First-principles data

Crystal	Space group	Case	Theory	Remark	Result	expt.
CsTlNaYCl6	F-43m	-	optB88-vdW	doubtful	hole effective mass (harmonic mean over directions) 1.823 mₑ	-
K4PdP2	R-3m	-	PET-OMat-S (machine-learned potential)	-	elastic constant C44 5.57 GPa; Poisson's ratio νH in the Hill approximation 0.299; longitudinal sound velocity vl (polycrystalline) 3.541 km s⁻¹; speed of sound (shear waves, polycrystal) 1.896 km s⁻¹; Debye temperature (elastic) 193.1 K	-
Cs2CaMn2Te4	C2/m	-	vdW-DF-cx	-	maximum local spin moment 4.410 μB	-
Bi2AsSeCl	I-4m2	P = 1 GPa	TPSS	-	cell volume per atom 27.3 Å^3/atom	-
FrNa2Ag3Sb2	R-3m	-	HSE06	-	cell volume per atom 32.4 Å^3/atom	-
CoAg2CuIn2	P3m1	-	LDA	-	average DOS within approximately ±0.2 eV of the Fermi level 0.725 states/eV per atom; spin polarization around the Fermi energy -54.94 %; maximum local spin moment 1.007 μB	-
Y2Ni4AlSi3	P-4m2	ε_biax = +0.8% in the (001) plane	BEEF-vdW	-	cell volume per atom 15.4 Å^3/atom	-
Ni2Ru3	Immm	-	MVS	-	average DOS within approximately ±0.2 eV of the Fermi level 1.349 states/eV per atom	-
Ir6NiRu	Cmmm	ε_biax = +1.2% in the (001) plane	PBEsol	-	energy difference ΔE with respect to the unstrained lattice 8.777 meV atom⁻¹; average in-plane normal stress (+ tensile, − compressive) 8.642 GPa	-
MgGeO3	P21/m	-	PET-MAD-S 1.6+D3(BJ) (machine-learned potential)	-	cell volume per atom 11.9 Å^3/atom	MgGeO3 (C2/c): volume = 10.88 Å³/atom (293 K, diffraction)
Ba2AlNbO6	Fm-3m	-	MGGAC	doubtful	conduction-band effective mass 1.08 mₑ	-
SbNO2F6	Cmmm	at 4 GPa	r²SCAN+D3(BJ)	-	theoretical min. direct gap 4.368 eV	-
SnMoSe4	C2/m	-	r2SCAN	-	average DOS within approximately ±0.2 eV of the Fermi level 0.544 states/eV per atom	-
CaScMg4Cu4	P-1	-	PBEsol+U+SOC	-	average DOS within approximately ±0.2 eV of the Fermi level 0.566 states/eV per atom	-
Mg3HfTi2Pd6	Cmmm	-	MS-PBEl	-	average DOS within approximately ±0.4 eV of the Fermi level 0.707 states/eV per atom	-
cubic KNbO3	-	-	r2SCAN	-	cell volume per atom 12.8 Å^3/atom	KNbO3 (P4mm): volume = 12.98 Å³/atom (diffraction)
Ca2Au5Al2	P4/mmm	+1% biaxial strain in the (100) plane	BLYP	doubtful	average DOS within approximately ±0.2 eV of the Fermi level 0.480 states/eV per atom	-
Ge3Si2C	P3m1	P = 4 GPa	MACE-MPA-0 (machine-learned potential)	-	cell volume per atom 17.6 Å^3/atom	-
Cr2Se2ClI	Pmm2	ε_biax = +2% in the (001) plane	r²SCAN+rVV10	-	lattice parameter a 3.725 angstrom; unit-cell parameter b 5.119 angstrom; cell length c 7.811 angstrom; density ρ 4.731 g/cm3; mean distance to the closest neighbouring atom 2.520 angstrom; minimum distance from I to its nearest neighbors 2.696 angstrom	-
CdGeO3	R-3c	at 5 GPa	PBEsol	without LO-TO splitting	highest Γ-point phonon frequency 754 cm^-1	-
Ta4CrFe3	I4/mmm	I4/mmm order with 42% unlike pairs	MS1	-	average DOS within approximately ±0.4 eV of the Fermi level 0.584 states/eV per atom; spin polarization around the Fermi energy 46.30 %; maximum local spin moment 1.400 μB	-
alpha-Al4SiC4	-	-	SevenNet-l3i5 (machine-learned potential)	-	compression modulus 166 GPa	bulk modulus = 182 GPa (powder, 295 K, energy-dispersive synchrotron X-ray diffraction to 6 GPa)
SrHfSb	I4/mmm	-	SevenNet-l3i5 (machine-learned potential)	-	frequency of the lowest Γ-point optical mode (negative values denote imaginary frequencies) 62.98 cm^-1	-
RuAl2	Fm-3m	constrained to the PtAl2 lattice	r2SCAN	-	mean distance to the closest neighbouring atom 2.555 angstrom; average distance from the Ru site to its 8 nearest neighbors 2.555 angstrom	-